Computed values

* MnTe in P63/mmc: PW91 maximum site-projected spin moment 3.604 μB [measured: ordered moment 4.62 μB (for Mn, at 2 K, by neutron diffraction, on a single crystal)]
* AsGa in R-3m: GW (G₀W₀@PBE) calculated E_gap 0.70 eV [measured: AsGa (phase not stated): band gap 1.43 eV (low-temperature grown)]
* TaSi in P63/mmc: GGA-PBEsol N(E) within ~0.2 eV of EF 0.809 states/eV per atom
* CdSnTe4Tl2 in I-42m, [110] axis strained uniaxially by +0.75%: LDA (remark: doubtful) electron band mass 0.17 m_0
* O4RhSnSr in I4mm: GGA-PBE (remark: doubtful) N(E) within ~0.2 eV of EF 0.363 states/eV per atom
* BN, atomically thin sheet, biaxial in-plane strain ε = +2.25%: MACE-MPA-0 (machine-learned potential) minimum optical phonon frequency ω_min at the Γ point (imaginary modes negative) 541.2 cm-1
* IrO4Ru in P-421m, (110) biaxial strain, ε∥ = +3%, ε⊥ = 0: GGA-PBEsol N(E) within ~0.4 eV of EF 0.528 states/eV per atom, elastic strain energy 41.68 meV per atom, ⟨σ∥⟩ (tension positive) 20.15 GPa
* AlNbO4 in P-4m2: GGA-PBE ε(0) 186.1 [measured: AlNbO4 (C2/m): static permittivity 12 (ceramic, at microwave frequency)]